{"compound": "Hf3Ge2", "space_group": "P4/mbm", "system": "(101) surface, 4.9 Å film", "method": "HSE", "calculated bandgap energy [eV]": 0.0, "measured": "bulk Hf3Ge2 (P4/mbm): band gap 0 eV (metallic, no gap)"}
{"compound": "CaFeO2Cl", "space_group": "C2/m", "method": "PBEsol+DMFT", "calculated bandgap energy [eV]": 4.1}
{"compound": "NdCo2B2(100) slab", "space_group": "I4/mmm", "system": "d_slab = 3.5 Å", "method": "rMS-RPBEl", "calculated bandgap energy [eV]": 0.0}
{"compound": "BaCuS2", "space_group": "P4/mmm", "method": "HSE12s", "calculated bandgap energy [eV]": 0.0}
{"compound": "Hg2SeS", "space_group": "P21/m", "method": "DSH", "calculated bandgap energy [eV]": 2.2}
{"compound": "scheelite gadolinium niobate(001) slab", "system": "d_slab = 11.0 Å", "method": "HSEsol", "calculated bandgap energy [eV]": 5.2, "measured": "bulk GdNbO4 (monoclinic fergusonite, C2/c): band gap 4.93 eV (powder, UV-vis diffuse reflectance)"}
{"compound": "BaCuMnSe3", "space_group": "Cmcm", "method": "HSE", "calculated bandgap energy [eV]": 0.0}
{"compound": "Ti3Rh3Pt3CuPd2", "space_group": "P-1", "method": "AM05", "calculated bandgap energy [eV]": 0.0}
{"compound": "MoAs", "space_group": "P-6m2", "method": "HSE", "calculated bandgap energy [eV]": 0.0}
{"compound": "copper sulfate", "space_group": "P21/m", "method": "HISS", "remark": "not the ground state", "calculated bandgap energy [eV]": 4.4}
{"compound": "Rb2MgCl2I2", "space_group": "I4/mmm", "method": "r²SCAN", "calculated bandgap energy [eV]": 4.2}
{"compound": "CaBi2F8", "system": "(100) surface slab, film thickness ~8 Å, plane indexed on the ordered lattice, H replacing the outermost F atoms", "method": "r²SCAN", "calculated bandgap energy [eV]": 3.5}
{"compound": "Pd6Zn2B(111) slab", "space_group": "Fm-3m", "system": "d_slab = 13.7 Å", "method": "HSE", "calculated bandgap energy [eV]": 0.0}
{"compound": "KZnSb", "space_group": "P-6m2", "system": "(11-20) surface, 6.7 Å film", "method": "GW (G₀W₀@r2SCAN)", "calculated bandgap energy [eV]": 2.3}
{"compound": "HfS2", "space_group": "R-3m", "system": "sheet, 4 layers", "method": "rVV10", "calculated bandgap energy [eV]": 1.1, "measured": "bulk HfS2 (P-3m1): band gap 1.96 eV (indirect)"}
{"compound": "Ti3Ir2NiIn2Al", "space_group": "Amm2", "method": "HSE12", "calculated bandgap energy [eV]": 0.0}